Relaxed structures from a DFT study of interstitial Zn in PbSe (Fm-3m)

They can include metastable forms and reference structures, such as a clean host or a free molecule. Learned potentials proposed many of the starting structures, and made any amorphous part.

A periodic cell (Pb27Se27Zn, charge +2), relaxed in r2SCAN+rVV10:
55
Lattice="9.2109 0 -9.2109 0 9.2109 -9.2109 9.2109 9.2109 0" pbc="T T T"
Pb 12.276 9.222 -15.356
Pb 9.201 12.268 -15.352
Pb 15.348 18.398 -15.352
Se 9.203 9.201 -15.346
Se 12.367 12.409 -15.27
Se 15.288 15.226 -15.288
Zn 13.818 13.861 -13.81
Se 15.27 12.403 -12.364
Se 9.279 6.135 -12.289
Se 12.29 9.106 -12.287
Pb 9.218 9.211 -12.284
Pb 15.358 9.226 -12.278
Se 6.151 9.314 -12.271
Se 9.148 12.287 -12.279
Se 12.347 15.23 -12.343
Pb 9.206 15.355 -12.268
Pb 12.282 18.4 -12.286
Pb 6.363 6.376 -12.063
Pb 12.083 12.054 -12.088
Se 12.29 6.136 -9.278
Se 6.144 12.286 -9.273
Pb 9.212 0.006 -9.211
Se 9.211 3.083 -9.212
Pb 9.21 6.132 -9.212
Se 3.078 9.202 -9.219
Pb 6.138 9.209 -9.205
Se 9.213 9.199 -9.211
Pb 12.281 9.209 -9.217
Se 15.35 9.203 -9.205
Pb 9.211 12.27 -9.213
Pb 15.348 12.27 -9.204
Se 9.212 15.347 -9.21
Pb 12.268 15.349 -9.207
Pb 6.155 15.352 -9.218
Se 6.136 6.136 -9.146
Se 12.277 12.282 -9.148
Pb 12.061 6.365 -6.361
Pb 6.335 12.055 -6.336
Se 6.166 3.013 -6.165
Se 3.045 6.195 -6.165
Se 12.271 9.31 -6.152
Pb 9.212 15.349 -6.154
Pb 3.092 3.11 -6.119
Pb 6.118 6.098 -6.122
Se 9.143 6.134 -6.134
Se 6.135 9.104 -6.134
Pb 9.204 9.206 -6.141
Se 9.275 12.282 -6.145
Pb 6.117 3.115 -3.092
Pb 3.09 6.099 -3.093
Se 9.219 9.205 -3.073
Pb 9.216 12.27 -3.074
Se 3.046 3.015 -3.047
Se 6.166 6.196 -3.047
Pb 3.072 3.061 -0.01

A periodic cell (Pb27Se27Zn, charge +1, atomic moments summing to 0.4 μB), relaxed in r2SCAN+rVV10:
55
Lattice="9.2109 0 -9.2109 0 9.2109 -9.2109 9.2109 9.2109 0" pbc="T T T"
Pb 12.276 9.216 -15.357
Pb 15.346 18.381 -15.353
Se 9.205 9.216 -15.345
Pb 9.205 12.272 -15.35
Se 12.367 12.392 -15.267
Se 15.317 15.227 -15.321
Zn 13.825 13.904 -13.807
Se 15.269 12.384 -12.365
Se 9.284 6.136 -12.291
Se 12.287 9.117 -12.286
Pb 9.212 9.21 -12.287
Pb 15.351 9.222 -12.284
Se 6.145 9.307 -12.276
Se 9.153 12.272 -12.279
Se 12.313 15.228 -12.315
Pb 9.219 15.353 -12.267
Pb 12.277 18.381 -12.288
Pb 12.087 12.067 -12.092
Pb 6.385 6.364 -12.04
Se 12.292 6.137 -9.279
Se 6.144 12.273 -9.268
Se 9.211 3.078 -9.212
Pb 9.213 6.142 -9.21
Se 3.078 9.218 -9.217
Pb 6.136 9.211 -9.21
Se 9.214 9.227 -9.209
Pb 12.283 9.208 -9.219
Se 15.352 9.22 -9.205
Pb 3.074 12.275 -9.217
Pb 9.213 12.281 -9.21
Se 12.278 12.269 -9.154
Pb 15.353 12.274 -9.21
Pb 12.266 15.35 -9.224
Pb 6.156 15.351 -9.204
Se 9.212 15.354 -9.211
Se 6.132 6.138 -9.14
Pb 12.042 6.348 -6.38
Pb 6.332 12.068 -6.333
Se 6.162 2.998 -6.163
Se 3.05 6.186 -6.161
Pb 9.198 15.349 -6.157
Pb 3.091 3.111 -6.121
Pb 6.108 6.1 -6.103
Se 9.143 6.135 -6.132
Se 6.135 9.117 -6.137
Pb 9.204 9.207 -6.141
Se 12.275 9.301 -6.149
Se 9.27 12.268 -6.145
Se 3.048 2.999 -3.051
Pb 6.122 3.117 -3.089
Pb 3.107 6.099 -3.104
Se 6.161 6.19 -3.051
Se 9.218 9.219 -3.071
Pb 9.213 12.272 -3.07
Pb 0 0.002 -0.001

A periodic cell (Pb27Se27Zn), relaxed in r2SCAN+rVV10 with forces of up to 0.14 eV/Å left:
55
Lattice="9.2109 0 -9.2109 0 9.2109 -9.2109 9.2109 9.2109 0" pbc="T T T"
Se 9.247 9.246 -15.371
Se 12.241 12.399 -15.359
Se 15.337 15.316 -15.373
Pb 9.224 6.179 -15.349
Pb 6.338 9.109 -15.158
Se 12.295 9.231 -12.408
Se 9.189 6.109 -12.31
Pb 6.155 6.177 -12.274
Se 6.126 9.243 -12.251
Pb 9.194 9.203 -12.304
Se 9.201 12.283 -12.302
Pb 12.294 12.308 -12.292
Se 15.342 12.333 -12.349
Se 12.267 15.344 -12.308
Pb 9.225 15.366 -12.278
Pb 11.925 8.946 -9.575
Pb 6.317 3.274 -9.348
Se 15.372 9.351 -9.256
Se 6.138 12.4 -9.256
Se 9.254 3.105 -9.236
Pb 3.085 6.141 -9.203
Pb 9.201 6.14 -9.21
Se 12.261 6.055 -9.238
Se 6.118 6.24 -9.232
Pb 15.365 6.23 -9.2
Se 3.043 9.185 -9.243
Se 9.091 9.226 -9.201
Pb 6.078 9.284 -9.195
Pb 3.093 12.233 -9.2
Se 12.334 12.239 -9.164
Pb 9.208 12.303 -9.21
Se 9.185 15.341 -9.234
Zn 13.624 10.494 -7.872
Se 6.022 3.004 -6.267
Se 9.193 6.146 -6.18
Se 3.056 6.244 -6.176
Se 6.131 9.211 -6.156
Pb 3.096 9.288 -6.213
Pb 6.137 12.279 -6.153
Se 9.15 12.333 -6.156
Pb 9.216 3.102 -6.139
Pb 6.16 6.166 -6.129
Pb 12.301 6.228 -6.131
Pb 9.212 9.232 -6.128
Se 12.242 9.351 -6.123
Pb 2.938 3.281 -5.971
Pb 6.152 3.1 -3.079
Pb 3.081 6.145 -3.094
Se 6.114 6.142 -3.094
Pb 6.16 9.233 -3.073
Se 9.206 9.22 -3.086
Pb 12.275 9.215 -3.084
Pb 9.21 12.282 -3.078
Se 3.049 3.105 -3.036
Pb 9.2 9.216 -0.016

A periodic cell (Pb27Se27Zn), relaxed in r2SCAN+rVV10:
55
Lattice="9.2109 0 -9.2109 0 9.2109 -9.2109 9.2109 9.2109 0" pbc="T T T"
Pb 9.274 9.291 -18.374
Se 9.183 9.202 -15.354
Se 12.204 12.337 -15.433
Pb 15.292 12.261 -15.358
Se 15.358 15.364 -15.367
Pb 6.134 9.199 -15.333
Pb 12.311 9.266 -15.332
Pb 9.226 6.192 -15.235
Se 9.207 6.111 -12.263
Pb 9.274 9.121 -12.33
Pb 3.101 9.201 -12.304
Se 6.138 9.195 -12.295
Se 12.283 9.188 -12.32
Se 9.202 12.215 -12.259
Pb 12.285 12.258 -12.346
Se 15.338 12.263 -12.303
Pb 15.351 15.327 -12.297
Se 12.279 15.366 -12.285
Pb 9.207 3.028 -12.15
Pb 9.222 15.31 -12.242
Zn 8.401 11.556 -10.026
Se 12.605 12.26 -9.427
Se 3.082 9.203 -9.251
Pb 6.291 3.023 -9.226
Se 6.172 6.11 -9.228
Pb 3.196 6.189 -9.209
Pb 9.265 6.191 -9.173
Se 12.295 6.19 -9.216
Pb 6.105 9.123 -9.156
Se 15.373 9.144 -9.227
Pb 12.345 9.235 -9.222
Se 9.2 9.289 -9.237
Se 6.172 12.218 -9.231
Pb 6.188 15.311 -9.213
Se 9.19 15.548 -9.24
Se 9.318 3.146 -9.116
Pb 9.993 12.895 -8.447
Se 6.091 3.077 -6.183
Se 6.112 9.187 -6.151
Se 12.24 9.279 -6.191
Pb 9.189 3.1 -6.111
Pb 3.098 3.169 -6.126
Pb 6.172 6.15 -6.119
Se 9.218 6.188 -6.143
Pb 12.296 6.171 -6.141
Se 3.098 6.255 -6.124
Pb 9.21 9.234 -6.095
Se 9.002 12.261 -5.841
Pb 6.027 3.071 -3.202
Se 3.041 3.076 -3.131
Se 6.138 6.132 -3.085
Pb 3.108 6.151 -3.052
Se 9.209 9.143 -3.063
Pb 6.18 9.212 -3.044
Pb 3.108 3.102 -0.027

A periodic cell (Pb27Se27Zn), relaxed in r2SCAN+rVV10:
55
Lattice="9.2109 0 -9.2109 0 9.2109 -9.2109 9.2109 9.2109 0" pbc="T T T"
Se 9.201 9.218 -15.274
Se 12.279 12.259 -15.341
Pb 15.321 12.289 -15.349
Se 15.35 15.332 -15.33
Pb 18.407 15.358 -15.345
Pb 6.134 6.15 -12.263
Se 9.203 6.243 -12.263
Pb 12.268 6.152 -12.289
Se 6.128 9.192 -12.269
Se 12.206 9.221 -12.258
Pb 6.146 12.244 -12.257
Pb 12.26 12.288 -12.297
Se 9.228 12.391 -12.281
Se 12.28 15.335 -12.271
Pb 9.16 9.276 -12.235
Se 15.435 12.23 -12.177
Zn 16.857 10.598 -10.762
Se 9.13 3.001 -9.272
Pb 12.267 3.073 -9.221
Pb 9.199 6.142 -9.208
Se 12.28 6.122 -9.211
Se 6.142 6.242 -9.193
Pb 15.335 6.223 -9.197
Se 3.137 9.22 -9.212
Se 9.226 9.192 -9.183
Pb 12.292 9.204 -9.192
Pb 6.172 9.281 -9.24
Se 15.346 9.356 -9.173
Pb 9.169 12.241 -9.235
Se 12.218 12.306 -9.194
Se 6.12 12.397 -9.175
Se 9.207 15.28 -9.193
Pb 12.273 15.359 -9.214
Pb 5.942 3.285 -9.028
Pb 0.238 9.029 -8.955
Se 6.154 9.218 -6.191
Se 9.212 12.306 -6.185
Pb 12.255 12.256 -6.154
Se 6.137 3.094 -6.068
Pb 9.185 3.07 -6.144
Se 3.066 6.089 -6.133
Pb 6.124 6.15 -6.132
Se 9.2 6.12 -6.121
Pb 12.267 6.127 -6.146
Pb 3.064 9.183 -6.141
Pb 9.218 9.203 -6.114
Se 12.282 9.191 -6.129
Pb 15.332 9.206 -6.133
Pb 0.17 3.286 -3.253
Pb 5.875 9.01 -3.313
Se 3.123 3.095 -3.061
Pb 9.208 6.216 -3.067
Pb 12.267 9.206 -3.079
Se 9.233 9.358 -3.063
Se 6.143 6.071 -3.05

A periodic cell (Pb27Se27Zn), relaxed in r2SCAN+rVV10:
55
Lattice="9.2109 0 -9.2109 0 9.2109 -9.2109 9.2109 9.2109 0" pbc="T T T"
Se 9.203 9.199 -15.358
Pb 9.245 12.301 -15.362
Pb 12.31 15.289 -15.379
Pb 12.154 9.036 -15.26
Se 12.274 12.17 -15.33
Se 15.4 15.469 -15.344
Pb 15.804 12.627 -14.945
Pb 6.161 6.173 -12.261
Se 9.253 6.193 -12.279
Se 6.17 9.203 -12.323
Pb 9.236 9.232 -12.29
Se 12.309 9.176 -12.254
Pb 6.172 12.302 -12.281
Se 9.232 12.302 -12.297
Pb 12.281 12.271 -12.291
Se 12.324 15.366 -12.284
Pb 12.292 18.406 -12.283
Se 15.337 12.296 -12.15
Pb 12.128 3.152 -9.402
Pb 6.268 9.042 -9.375
Se 6.191 12.171 -9.253
Se 9.205 3.054 -9.224
Se 6.17 6.068 -9.196
Pb 9.23 6.124 -9.229
Se 12.311 6.169 -9.218
Se 15.397 9.118 -9.213
Se 9.274 9.172 -9.223
Pb 12.314 9.224 -9.216
Pb 9.235 12.274 -9.245
Se 12.306 12.277 -9.221
Pb 6.15 15.3 -9.228
Pb 12.287 15.336 -9.244
Se 9.244 15.364 -9.205
Pb 9.247 18.407 -9.241
Pb 6.151 3.02 -9.147
Se 3.171 9.245 -9.146
Zn 4.914 11.116 -7.392
Pb 6.165 0.071 -6.159
Pb 3.18 3.01 -6.168
Pb 0.069 6.167 -6.165
Pb 6.166 6.163 -6.156
Pb 9.269 9.212 -6.16
Se 6.142 9.258 -6.19
Se 9.386 12.29 -6.192
Se 6.199 3.114 -6.126
Se 3.125 6.066 -6.145
Se 9.26 6.177 -6.14
Se 12.323 9.116 -6.129
Pb 0.046 3.102 -3.06
Se 3.096 3.058 -3.114
Pb 3.092 6.125 -3.091
Pb 9.226 6.148 -3.088
Se 6.175 6.182 -3.064
Pb 6.157 9.218 -3.067
Se 9.235 9.23 -3.081

A periodic cell (Pb27Se27Zn), relaxed in r2SCAN+rVV10:
55
Lattice="9.2109 0 -9.2109 0 9.2109 -9.2109 9.2109 9.2109 0" pbc="T T T"
Se 15.364 15.222 -15.376
Pb 18.407 15.36 -15.367
Pb 15.346 18.352 -15.362
Se 9.209 9.233 -15.344
Pb 9.211 12.279 -15.343
Se 12.365 12.362 -15.267
Zn 13.835 13.977 -13.798
Se 15.268 12.352 -12.366
Pb 9.21 3.066 -12.271
Se 9.281 6.136 -12.294
Se 12.284 9.125 -12.283
Pb 9.207 9.206 -12.285
Pb 15.34 9.218 -12.294
Se 6.137 9.294 -12.284
Se 9.152 12.262 -12.28
Se 12.258 15.223 -12.268
Pb 9.22 15.36 -12.265
Pb 12.269 18.351 -12.289
Pb 12.096 12.084 -12.096
Pb 6.401 6.354 -12.023
Se 12.293 6.137 -9.279
Se 6.143 12.263 -9.27
Pb 9.21 0.008 -9.213
Pb 6.152 3.068 -9.215
Se 9.214 3.093 -9.209
Pb 9.212 6.168 -9.21
Se 3.08 9.236 -9.211
Pb 6.138 9.207 -9.214
Pb 12.285 9.205 -9.219
Se 15.352 9.235 -9.214
Se 9.218 9.26 -9.205
Pb 3.08 12.28 -9.21
Pb 9.218 12.299 -9.205
Se 12.277 12.26 -9.152
Pb 6.157 15.36 -9.203
Se 9.213 15.368 -9.21
Pb 12.267 15.361 -9.225
Se 6.128 6.137 -9.144
Pb 12.029 6.326 -6.393
Pb 6.328 12.084 -6.325
Se 6.157 2.973 -6.163
Se 3.058 6.166 -6.152
Pb 3.101 3.115 -6.111
Pb 6.1 6.091 -6.101
Se 9.142 6.134 -6.129
Se 6.137 9.125 -6.14
Pb 3.067 9.206 -6.143
Pb 9.204 9.204 -6.138
Se 12.277 9.287 -6.146
Se 9.272 12.258 -6.146
Se 3.049 2.974 -3.055
Pb 6.116 3.119 -3.097
Pb 3.111 6.09 -3.112
Se 6.147 6.174 -3.065
Se 9.21 9.233 -3.07

A periodic cell (Pb64Se64Zn, charge +1, atomic moments summing to 0.4 μB), relaxed in r2SCAN+rVV10:
129
Lattice="-12.2813 0 12.2813 0 12.2813 12.2813 -12.2813 12.2813 0" pbc="T T T"
Pb -3.07 3.069 0.001
Pb -9.202 9.196 0.004
Se -6.136 6.132 3.048
Se -3.07 3.061 3.069
Pb -0.002 3.069 3.069
Pb -9.207 6.141 3.106
Pb -3.066 6.122 3.066
Pb -12.287 9.22 3.064
Se -9.213 9.211 3.056
Pb -6.144 9.204 3.116
Se -12.286 12.283 3.066
Pb -9.225 12.282 3.063
Se -6.138 3.05 6.138
Pb -9.213 3.103 6.139
Pb -12.246 6.14 6.145
Pb -6.129 6.116 6.128
Se -3.049 6.13 6.135
Pb -15.348 9.196 6.15
Se -12.296 9.211 6.138
Pb -9.235 9.225 6.117
Pb -3.118 9.203 6.143
Pb -6.146 12.24 6.142
Se -15.363 12.266 6.145
Pb -12.29 12.282 6.127
Se -9.219 12.299 6.133
Pb -15.347 15.34 6.13
Pb -9.206 15.346 6.146
Se -12.273 15.358 6.144
Se -9.194 6.155 6.157
Se -6.162 9.183 6.16
Pb -12.287 18.422 6.15
Se -9.214 3.05 9.214
Pb -6.142 3.106 9.21
Se -12.304 6.132 9.216
Pb -9.225 6.116 9.223
Pb -3.107 6.14 9.205
Se -6.159 6.155 9.194
Se -15.275 9.222 9.226
Pb -12.236 9.204 9.207
Se -9.192 9.183 9.19
Pb -6.12 9.225 9.231
Se -3.057 9.21 9.213
Pb -0.007 9.199 9.202
Pb -9.211 12.24 9.206
Se -18.412 12.345 9.221
Pb -15.314 12.321 9.211
Se -12.275 12.268 9.207
Se -6.136 12.3 9.216
Pb -3.066 12.283 9.221
Pb -12.319 15.31 9.211
Se -9.226 15.276 9.222
Pb -6.152 15.346 9.2
Se -15.361 15.357 9.211
Se -12.354 18.405 9.228
Pb -9.429 18.194 9.425
Pb -18.177 9.435 9.455
Pb -6.147 6.142 12.245
Pb -9.209 9.203 12.234
Se -12.282 3.061 12.282
Se -15.363 6.146 12.27
Pb -12.286 6.122 12.286
Se -9.216 6.131 12.303
Pb -15.309 9.21 12.323
Se -12.273 9.202 12.272
Se -6.139 9.211 12.295
Se -21.488 12.267 12.271
Pb -18.422 12.322 12.32
Se -15.351 12.283 12.282
Pb -12.29 12.285 12.287
Se -9.21 12.267 12.271
Pb -6.13 12.283 12.286
Se -3.069 12.282 12.283
Pb -0.002 12.279 12.282
Pb -21.503 15.341 12.286
Pb -15.343 15.343 12.29
Se -12.282 15.344 12.28
Pb -9.213 15.309 12.315
Se -18.422 15.357 12.272
Se -6.145 15.36 12.271
Se -15.363 18.422 12.27
Pb -12.324 18.412 12.322
Pb -6.153 18.425 12.286
Pb -15.346 21.5 12.287
Se -12.27 21.481 12.269
Se -18.407 9.222 12.358
Se -9.23 18.405 12.353
Pb -12.324 9.211 15.31
Se -9.226 9.219 15.275
Pb -6.15 9.199 15.345
Pb -15.346 12.285 15.343
Se -12.285 12.284 15.348
Pb -9.215 12.319 15.311
Pb -3.07 12.279 15.35
Pb -18.422 15.31 15.315
Pb -12.291 15.345 15.342
Pb -6.131 15.343 15.346
Pb -21.483 18.423 15.347
Se -18.405 18.405 15.279
Pb -15.311 18.412 15.309
Se -12.272 6.147 15.361
Se -15.361 9.202 15.36
Se -18.426 12.268 15.358
Se -6.148 12.268 15.359
Se -15.352 15.343 15.351
Se -21.489 15.358 15.36
Se -9.211 15.356 15.358
Se -12.271 18.422 15.362
Se -15.364 21.48 15.363
Pb -9.455 9.429 18.178
Pb -18.207 18.194 18.204
Se -12.358 9.218 18.407
Se -15.362 12.267 18.423
Pb -12.322 12.319 18.418
Se -9.224 12.342 18.409
Pb -6.149 12.281 18.426
Se -18.411 15.276 18.407
Pb -15.318 15.309 18.42
Se -12.275 15.356 18.421
Se -15.281 18.404 18.403
Se -21.407 18.485 18.509
Se -18.482 21.428 18.487
Zn -19.954 20.013 19.959
Se -18.507 18.488 21.406
Se -21.428 21.428 21.43
Se -12.274 12.268 21.485
Pb -9.207 12.281 21.484
Pb -12.287 15.343 21.502
Se -15.362 15.36 21.488
Pb -15.347 18.425 21.48

A periodic cell (Pb64Se64Zn, charge +2), relaxed in r2SCAN+rVV10:
129
Lattice="-12.2813 0 12.2813 0 12.2813 12.2813 -12.2813 12.2813 0" pbc="T T T"
Pb -6.151 6.152 0.014
Pb -9.2 9.201 0.012
Se -6.136 6.139 3.046
Se -9.214 9.217 3.046
Pb -3.073 -0.001 3.073
Se -3.069 3.071 3.069
Pb -9.21 6.144 3.108
Pb -6.143 9.21 3.114
Se -12.282 12.284 3.069
Se -6.138 3.049 6.139
Pb -9.211 3.111 6.141
Pb -12.244 6.144 6.142
Pb -6.13 6.127 6.13
Se -3.046 6.139 6.137
Se -12.305 9.216 6.138
Pb -9.227 9.226 6.125
Pb -3.114 9.21 6.143
Pb -6.145 12.242 6.145
Se -15.367 12.269 6.145
Pb -12.294 12.293 6.128
Se -9.215 12.309 6.137
Pb -15.343 15.343 6.128
Se -12.268 15.367 6.146
Pb -6.154 0.012 6.154
Se -9.186 6.166 6.166
Pb -0.014 6.152 6.151
Pb -15.34 9.201 6.152
Se -6.166 9.188 6.167
Pb -9.202 15.342 6.151
Pb -9.198 0.013 9.198
Se -9.213 3.048 9.214
Pb -6.141 3.111 9.211
Se -12.305 6.139 9.215
Pb -9.222 6.128 9.222
Pb -3.108 6.144 9.21
Pb -15.338 6.152 9.201
Se -6.166 6.167 9.186
Se -15.274 9.227 9.226
Pb -12.238 9.21 9.209
Se -9.185 9.188 9.185
Pb -6.125 9.226 9.226
Se -3.046 9.217 9.214
Pb -0.012 9.201 9.2
Pb -9.207 12.242 9.208
Pb -15.305 12.327 9.211
Se -12.271 12.274 9.207
Se -6.136 12.308 9.215
Se -18.407 12.358 9.226
Pb -12.324 15.309 9.211
Se -9.224 15.277 9.224
Pb -6.151 15.342 9.201
Se -15.36 15.363 9.208
Se -12.355 18.41 9.225
Pb -18.189 9.44 9.445
Pb -9.433 18.196 9.434
Pb -6.142 6.144 12.244
Pb -9.209 9.21 12.238
Pb -12.279 -0.001 12.279
Pb -15.355 3.075 12.279
Se -12.283 3.07 12.283
Se -15.367 6.147 12.266
Pb -12.292 6.129 12.292
Se -9.215 6.139 12.306
Pb -15.306 9.211 12.327
Se -12.272 9.208 12.272
Se -6.137 9.217 12.305
Se -21.488 12.27 12.266
Pb -18.422 12.327 12.328
Se -15.352 12.283 12.281
Pb -12.288 12.289 12.289
Se -9.207 12.274 12.271
Pb -6.128 12.293 12.294
Se -3.069 12.284 12.282
Pb -21.506 15.343 12.291
Pb -15.345 15.346 12.289
Pb -9.211 15.309 12.324
Se -18.426 15.363 12.273
Se -12.281 15.353 12.281
Se -6.146 15.367 12.268
Se -15.361 18.427 12.272
Pb -12.324 18.423 12.325
Pb -15.341 21.506 12.291
Se -12.268 21.489 12.268
Se -18.407 9.227 12.359
Se -9.225 18.41 12.356
Pb -15.342 6.129 15.342
Pb -9.201 6.152 15.338
Pb -12.327 9.211 15.306
Se -9.226 9.227 15.274
Pb -6.152 9.201 15.339
Pb -21.505 12.293 15.339
Pb -15.344 12.289 15.345
Pb -9.211 12.327 15.305
Pb -18.422 15.308 15.309
Pb -12.288 15.345 15.345
Pb -6.128 15.343 15.343
Se -18.407 18.409 15.277
Pb -15.308 18.423 15.308
Pb -12.292 21.506 15.341
Pb -12.279 3.074 15.355
Se -12.266 6.147 15.367
Se -15.361 9.209 15.361
Se -18.426 12.273 15.362
Se -12.281 12.282 15.352
Se -6.145 12.269 15.367
Se -21.488 15.367 15.365
Se -15.352 15.353 15.352
Se -9.208 15.363 15.36
Se -12.271 18.427 15.362
Se -15.365 21.489 15.365
Pb -9.445 9.44 18.189
Pb -18.198 18.194 18.198
Se -12.359 9.227 18.407
Se -15.362 12.274 18.426
Pb -12.328 12.327 18.422
Se -9.226 12.358 18.407
Se -18.409 15.277 18.409
Pb -15.309 15.308 18.423
Se -12.273 15.362 18.426
Se -15.277 18.409 18.408
Se -21.404 18.515 18.51
Se -18.506 21.411 18.506
Zn -19.954 19.974 19.955
Se -18.509 18.515 21.405
Se -21.406 21.409 21.406
Pb -15.339 12.293 21.505
Se -12.266 12.269 21.488
Pb -12.291 15.342 21.506
Se -15.365 15.367 21.488

A periodic cell (Pb64Se64Zn), relaxed in r2SCAN+rVV10:
129
Lattice="-12.2813 0 12.2813 0 12.2813 12.2813 -12.2813 12.2813 0" pbc="T T T"
Pb -3.066 3.055 0.036
Pb -12.287 12.273 0.031
Pb -6.105 3.056 3.075
Se -3.077 3.118 3.066
Pb -9.204 6.133 3.075
Se -6.138 6.114 3.072
Pb -3.077 6.135 3.066
Pb -6.206 9.131 3.083
Pb -12.284 9.235 3.068
Se -9.226 9.199 3.069
Pb -15.313 12.31 3.109
Se -12.227 12.261 3.053
Pb -9.213 12.263 3.057
Se -6.107 3.057 6.142
Se -3.066 6.101 6.144
Se -9.194 6.154 6.145
Pb -15.355 9.233 6.138
Se -12.291 9.24 6.134
Se -6.165 9.182 6.141
Pb -3.097 9.209 6.142
Pb -18.393 12.273 6.136
Se -9.256 12.282 6.136
Pb -6.145 12.252 6.136
Pb -9.181 3.098 6.174
Pb -6.123 6.126 6.154
Pb -12.249 6.166 6.176
Pb -9.224 9.224 6.151
Se -15.37 12.263 6.198
Pb -12.269 12.3 6.155
Pb -15.332 15.365 6.167
Se -12.251 15.381 6.174
Pb -12.25 3.098 9.244
Se -9.192 3.067 9.232
Pb -15.348 6.133 9.218
Pb -9.202 6.145 9.222
Se -6.14 6.134 9.217
Se -12.278 6.154 9.23
Se -15.356 9.198 9.197
Pb -12.274 9.223 9.201
Se -9.211 9.206 9.213
Pb -6.14 9.206 9.214
Se -3.07 9.185 9.23
Pb -0.009 9.203 9.204
Se -18.43 12.27 9.195
Pb -15.367 12.264 9.211
Se -12.289 12.281 9.17
Pb -9.218 12.28 9.205
Se -6.163 12.275 9.228
Se -15.347 15.341 9.191
Pb -12.283 15.345 9.227
Pb -6.14 15.332 9.209
Pb -18.404 15.351 9.209
Se -9.206 15.351 9.219
Pb -15.346 18.411 9.215
Se -12.277 18.421 9.216
Pb -9.211 18.414 9.213
Pb -3.075 12.274 9.339
Pb -15.34 9.131 12.216
Pb -18.493 12.279 12.211
Se -12.281 3.058 12.318
Se -15.35 6.114 12.284
Pb -12.269 6.126 12.301
Se -9.205 6.135 12.284
Se -18.425 9.196 12.279
Se -12.283 9.182 12.26
Pb -9.208 9.206 12.284
Se -6.142 9.197 12.281
Se -15.384 12.239 12.344
Se -21.508 12.271 12.276
Pb -12.286 12.252 12.28
Se -9.194 12.276 12.262
Pb -6.14 12.275 12.282
Se -18.437 15.341 12.268
Pb -15.369 15.336 12.292
Se -12.289 15.333 12.33
Pb -9.213 15.334 12.285
Se -6.142 15.34 12.282
Pb -21.495 15.353 12.302
Pb -18.416 18.412 12.288
Se -15.347 18.425 12.273
Pb -12.286 18.406 12.283
Se -9.209 18.411 12.285
Pb -6.151 18.403 12.272
Pb -15.346 21.485 12.289
Se -12.284 21.479 12.275
Pb -9.217 21.467 12.267
Se -3.061 12.281 12.389
Zn -16.023 11.605 14.68
Se -11.977 12.14 15.207
Se -15.471 15.633 15.235
Pb -12.281 9.209 15.328
Se -15.383 9.265 15.321
Se -18.359 12.239 15.32
Pb -9.084 12.274 15.348
Pb -18.413 15.335 15.335
Se -12.28 6.101 15.358
Se -9.193 9.185 15.353
Se -6.033 12.28 15.362
Se -21.515 15.341 15.359
Se -9.21 15.35 15.369
Pb -24.538 15.364 15.374
Pb -12.188 15.432 15.396
Pb -21.489 18.411 15.358
Se -18.431 18.425 15.357
Se -12.271 18.408 15.367
Pb -15.349 18.537 15.354
Pb -18.415 21.483 15.358
Se -15.343 21.579 15.362
Pb -14.505 13.099 16.199
Pb -12.281 6.153 18.424
Pb -9.22 9.204 18.414
Se -12.296 9.255 18.409
Se -9.22 12.291 18.424
Pb -21.479 15.345 18.423
Se -18.377 15.334 18.417
Se -21.489 18.422 18.428
Pb -18.421 18.406 18.416
Se -15.339 18.409 18.434
Se -18.43 21.48 18.42
Pb -12.192 12.321 18.513
Pb -15.31 15.432 18.516
Se -12.196 15.433 18.51
Se -15.499 12.141 18.726
Se -12.281 12.292 21.487
Se -15.336 15.35 21.496
Se -18.421 18.411 21.494
Se -21.496 21.488 21.49
Pb -18.438 21.467 21.487
Pb -21.493 24.559 21.493

A periodic cell (Pb27Se27Zn), relaxed in r2SCAN+rVV10:
55
Lattice="9.2109 0 -9.2109 0 9.2109 -9.2109 9.2109 9.2109 0" pbc="T T T"
Pb 18.392 18.394 -18.401
Pb 12.099 12.051 -18.211
Pb 15.586 15.54 -18.146
Se 9.184 9.235 -15.335
Pb 12.262 9.181 -15.336
Se 12.247 12.234 -15.278
Pb 9.202 12.281 -15.321
Pb 15.349 12.251 -15.32
Se 15.307 15.322 -15.266
Pb 18.4 15.351 -15.334
Pb 15.331 18.391 -15.33
Pb 12 6.305 -12.516
Pb 6.304 12.058 -12.435
Se 9.109 6.111 -12.262
Se 6.101 9.101 -12.265
Pb 9.182 9.185 -12.261
Se 12.245 9.264 -12.27
Se 9.235 12.233 -12.276
Se 15.335 12.162 -12.288
Se 12.233 15.356 -12.285
Pb 12.25 18.402 -12.266
Pb 12.287 12.302 -12.226
Pb 18.404 12.258 -12.248
Pb 15.282 15.279 -12.221
Se 6.017 12.324 -9.284
Se 9.124 3.021 -9.199
Pb 6.114 3.099 -9.2
Se 12.222 5.982 -9.185
Se 6.118 6.148 -9.187
Pb 9.193 6.125 -9.191
Se 3.042 9.094 -9.2
Pb 12.243 9.118 -9.191
Pb 6.111 9.195 -9.199
Se 9.18 9.208 -9.197
Se 15.312 9.269 -9.199
Se 12.227 12.151 -9.182
Pb 9.196 12.252 -9.178
Se 9.254 15.319 -9.214
Pb 12.296 15.271 -9.237
Se 6.111 3.025 -6.185
Se 3.049 6.113 -6.199
Pb 3.064 3.048 -6.112
Pb 6.129 6.126 -6.113
Se 9.181 6.133 -6.132
Pb 12.24 6.124 -6.128
Se 6.11 9.21 -6.13
Pb 9.19 9.195 -6.119
Se 12.259 9.211 -6.129
Se 9.181 12.274 -6.132
Se 6.114 5.989 -3.078
Pb 9.166 6.126 -3.073
Pb 6.111 9.122 -3.058
Se 3.117 3.128 -2.978
Se 9.175 9.21 -3.047
Zn 4.585 4.754 -1.494
